Formula & Space group & System & Method & Remark & Result & observed \\
\hline
RbMnSb & P4/nmm, #129 & (100) face, 4.6 Å thick layer & GGA-PBEsol & not the ground state & net magnetization 1.3 μB/atom & - \\
ordered CuGa0.5Al0.5O2 & Pnnm, #58 & - & GGA-PBEsol & - & Θ_D (elastic) 537.3 K & - \\
calcite-type iron borate & - & - & GGA-PBE & - & largest local spin magnetic moment μ_spin 4.092 μB & ordered moment 4.7 μB (for Fe, at 77 K) \\
SrZrBi2 & R-3m, #166 & - & GGA-PBEsol & - & mean atomic volume 31 Å^3/atom & - \\